DFT results

Bi$_{2}$ZrHf$_{3}$As$_{2}$ in P3m1, trigonal was studied in r2SCAN meta-GGA, where its lattice constant a equals 3.946 Å and its lattice constant c equals 13.40 Å.
Zr substituting for Sc (Zr$_{\mathrm{Sc}}$) (8-fold site) in Sc$_{5}$Te$_{3}$ in P6$_{3}$/mcm, hexagonal (5% Zr) was studied in r2SCAN meta-GGA, where its lattice constant a equals 8.521 Å, its lattice constant c equals 5.786 Å, its mean distance from the doped site to its 8 nearest neighbours equals 3.006 Å and its change in volume per atom equals -0.004 %.
Within HSE06 hybrid DFT, RhNiF$_{6}$ in R-3, rhombohedral is found to have a lattice constant a of 5.067 Å and a lattice constant c of 13.51 Å.
La substituting for Y (15-fold site) in Y2Co12P7 in P-6 (1 in 4) was studied in r2SCAN meta-GGA, where its lattice constant a equals 8.933 Å, its lattice constant c equals 3.653 Å, its mean distance from the doped site to its 15 nearest neighbours equals 2.955 Å and its change in volume per atom equals 1.244 %.
Within r2SCAN meta-GGA, Cs substituting for Ba (Cs$_{\mathrm{Ba}}$) (site 2 of 3) in Ti$_{4}$LaBa$_{3}$O$_{12}$ in P4/mmm, tetragonal (1 in 6) is found to have a lattice constant a of 5.700 Å, a lattice constant c of 7.912 Å, a mean distance from the doped site to its 12 nearest neighbours of 2.899 Å and a change in volume per atom of 2.034 %.
Within r2SCAN+D3(BJ), Sn substituting for Te (Sn$_{\mathrm{Te}}$) in CdI2-type TiTe$_{2}$ (1 in 18) is found to have a lattice constant a of 3.771 Å, a lattice constant c of 6.485 Å, a mean distance from the doped site to its 3 nearest neighbours of 2.922 Å and a change in volume per atom of -1.452 %.
Al$_{6}$Ga$_{12}$ON$_{14}$As$_{3}$ in P31m, trigonal was studied in r2SCAN meta-GGA, where its lattice constant a equals 5.698 Å and its lattice constant c equals 16.46 Å.
Cl substituting for S (Cl$_{\mathrm{S}}$) (site 2 of 5) in Sn$_{2}$ZrS$_{5}$Se in Cm, monoclinic (1 in 15) was studied in r2SCAN+D3(BJ), where its lattice constant a equals 13.71 Å, its lattice constant b equals 3.676 Å, its lattice constant c equals 8.802 Å, its mean distance from the doped site to its 3 nearest neighbours equals 2.762 Å and its change in volume per atom equals 0.821 %.
Within r2SCAN meta-GGA, Cu-site Mg in YCuSnS3 in Ama2 (1 out of 6) is found to have a lattice constant a of 10.33 Å, a lattice constant b of 12.92 Å, a lattice constant c of 4.044 Å, a mean distance from the doped site to its 4 nearest neighbours of 2.418 Å and a change in volume per atom of 1.970 %.
Within DFT (PBEsol), a (100) film of NiAl2 (about 8 Å thick ({100} on the underlying tetragonal axes)) is found to have a lattice constant a of 3.181 Å, a lattice constant b of 7.974 Å, a mean distance to the nearest neighbour of 2.486 Å and a height between the outermost atoms of 6.258 Å.
Ba3CaMg in Cmcm was studied in r2SCAN meta-GGA, where its lattice constant a equals 6.444 Å, its lattice constant b equals 25.02 Å, its lattice constant c equals 6.413 Å, its density equals 3.061 g/cm³, its mean distance to the nearest neighbour equals 3.931 Å and its shortest distance between two atoms equals 3.911 Å.
Within r2SCAN meta-GGA, Ga$_{3}$In$_{3}$P$_{5}$As in P3m1, trigonal is found to have a lattice constant a of 4.040 Å and a lattice constant c of 19.86 Å.
Within DFT (PBEsol), Sr substituting for Gd (Sr$_{\mathrm{Gd}}$) in GdRbTe$_{4}$ in P4/nbm, tetragonal (1 in 4) is found to have a lattice constant a of 6.747 Å, a lattice constant c of 9.266 Å, a mean distance from the doped site to its 8 nearest neighbours of 3.337 Å and a change in volume per atom of 1.680 %.
Within DFT (PBEsol), CoFe$_{5}$ in P4/mmm, tetragonal is found to have a lattice constant a of 2.796 Å and a lattice constant c of 8.395 Å.
Within HSE06 hybrid DFT, SnPb$_{4}$S$_{3}$Se$_{2}$ in Imm2, orthorhombic is found to have a lattice constant a of 4.251 Å, a lattice constant b of 6.035 Å, a lattice constant c of 21.30 Å, a density of 7.301 g/cm³, a mean distance to the nearest neighbour of 2.969 Å and a shortest distance between two atoms of 2.890 Å.
RbSc5Te8 in C2/m was studied in r2SCAN meta-GGA, where its lattice constant a equals 21.53 Å, its lattice constant b equals 4.186 Å and its lattice constant c equals 10.35 Å. As measured, it has a = 21.306, b = 4.139, c = 10.22 Å (on the paper's own axes).
O substituting for N (O$_{\mathrm{N}}$) (site 1 of 5) in Al$_{2}$InScN$_{4}$ in R-3m, rhombohedral (12.5% O) was studied in r2SCAN meta-GGA, where its lattice constant a equals 3.042 Å, its lattice constant c equals 62.17 Å, its mean distance from the doped site to its 6 nearest neighbours equals 2.474 Å and its change in volume per atom equals 2.587 %.
RaIn2P2 in P63/mmc was studied in r2SCAN meta-GGA, where its lattice constant a equals 4.226 Å and its lattice constant c equals 18.81 Å.
Within DFT (PBEsol), Fe3Ni5 in R3m is found to have a lattice constant a of 2.464 Å and a lattice constant c of 48.74 Å.
Y$_{8}$MgS$_{4}$ in C2/m, monoclinic was studied in r2SCAN meta-GGA, where its lattice constant a equals 18.64 Å, its lattice constant b equals 3.875 Å and its lattice constant c equals 13.18 Å.
In$_{3}$NiPt$_{2}$La$_{3}$ in P-62m, hexagonal was studied in r2SCAN meta-GGA, where its lattice constant a equals 7.687 Å, its lattice constant c equals 4.124 Å, its density equals 9.520 g/cm³, its mean distance to the nearest neighbour equals 2.920 Å and its mean distance from Ni to its 6 nearest neighbours equals 2.738 Å.
Within r2SCAN+D3(BJ), Br substituting for Se (Br$_{\mathrm{Se}}$) (6-fold site) in Sb$_{2}$Se$_{2}$Te in R3m, rhombohedral (1 in 14) is found to have a lattice constant a of 4.161 Å, a lattice constant c of 29.37 Å, a mean distance from the doped site to its 6 nearest neighbours of 3.155 Å and a change in volume per atom of 1.676 %.
Within r2SCAN meta-GGA, TaNiSr$_{2}$O$_{6}$ in I4/m, tetragonal is found to have a lattice constant a of 5.526 Å and a lattice constant c of 7.854 Å.
Within r2SCAN meta-GGA, SnBi$_{2}$SrO$_{6}$ in R3, rhombohedral is found to have a lattice constant a of 6.002 Å and a lattice constant c of 15.05 Å.